DFT results

When a N-for-O substitution (N$_{\mathrm{O}}$) (site 1 of 2) in Ca$_{5}$O$_{6}$V (#12) (substitution level 1/24) is calculated with HISS (remark: not the ground state), the calculated widest DOS gap near the Fermi level E$_{F}$ is 3.522 eV, the calculated highest occupied to lowest unoccupied eigenvalue gap is 3.522 eV, the net spin magnetization integrated over the cell is 11 μB and the largest atomic spin magnetic moment is 2.499 μB.
When Cs$_{12}$Na$_{4}$Pb$_{15}$Sb (#8) is calculated with HSE06 hybrid DFT, the calculated widest DOS gap near the Fermi level E$_{F}$ is 0.227 eV and the calculated highest occupied to lowest unoccupied eigenvalue gap is 0.000 eV.
We ran DFT (PBEsol) on the (100) face of Cu$_{2}$NiO$_{3}$ (#59) (slab thickness = 3.9 Å) (remark: not the ground state) and found that its mean density of states in a window of roughly ±0.2 eV centred on E$_{F}$ is 0.752 states/eV per atom, its spin polarization near the Fermi level is 21.54 % and its largest atomic spin magnetic moment is 0.917 μB.
We ran HSEsol on the (100) face of MgS$_{4}$SeZn$_{4}$ (#44) (slab thickness = 7.7 Å) and found that its calculated band gap is 3.3 eV.
We ran WC on a Mo-for-Cr substitution (Mo$_{\mathrm{Cr}}$) (4-fold site) in Cr$_{5}$MgSe$_{8}$ (#119) (substitution level 1/10) and found that its net spin magnetization integrated over the cell is 31.93 μB and its largest atomic spin magnetic moment is 3.371 μB.
When a neutral Zr antisite on the Zn site (Zr$_{\mathrm{Zn}}$) in O$_{2}$ZnZr$_{4}$ (#11) (supercell of 28 atoms) is calculated with r2SCAN meta-GGA, the average outward displacement of the defect's nearest neighbors is 0.038 Å and the largest host-atom relaxation distance is 0.191 Å.
When a Zn-for-Hg substitution (Zn$_{\mathrm{Hg}}$) in CdCsHgRbSb$_{2}$ (#156) (substitution level 1/4) is calculated with r2SCAN+D3(BJ)-ATM (remark: doubtful: it includes the strain energy of another functional's geometry), the ΔE$_{sub}$ is 0.0 eV.
When the (110) surface of ZrPtZn2 (F-43m) (6.7 Å film) is calculated with HSE06 hybrid DFT, the WF is 4.0 eV.
When a Cd-for-Au substitution (Cd$_{\mathrm{Au}}$) in AuCNb$_{2}$ (#166) (substitution level 1/7) is calculated with HSE06 hybrid DFT, the mean density of states in a window of roughly ±0.4 eV centred on E$_{F}$ is 0.432 states/eV per atom.
We ran HISS on La2Pd2Pt2AgGa3 (I212121) and found that its mean density of states in a window of roughly ±0.4 eV centred on E$_{F}$ is 0.440 states/eV per atom.
We ran HSE06 hybrid DFT on Ba$_{3}$Hf$_{2}$P$_{6}$Zr (#12) and found that its mean atomic volume is 25 Å3/atom.
We ran DFT (PBEsol) on the (110) face of FePt$_{4}$ (#87) (slab thickness = 13.0 Å) and found that its magnetic moment per atom is 0.8 μB/atom.
When Sc2Al3InTe8 (C2/m) is calculated with r2SCAN meta-GGA, the mean interatomic distance between indium and its 4 nearest neighbouring atoms is 3.011 Å and the mean interatomic distance between aluminum and its 4 nearest neighbouring atoms is 2.731 Å.
We ran DD-r2SCANH on AgP2BiS6 (P-1) and found that its calculated widest DOS gap near the Fermi level E$_{F}$ is 2.206 eV and its calculated highest occupied to lowest unoccupied eigenvalue gap is 2.206 eV. Experiment gives it a band gap of 1.7 eV (powder, 295 K, diffuse reflectance).
When Hf2Ti3CN4 (I4mm) is calculated with PET-OMat-S (machine-learned potential), the mean atomic volume is 11 Å3/atom.
When a neutral H interstitial in In3AlP4 (R-3m) (32-atom cell, from the pure elements) is calculated with r2SCAN+SOC (remark: doubtful: it includes the strain energy of another functional's geometry), the defect formation enthalpy ΔH$_{f}$ is 0.1 eV.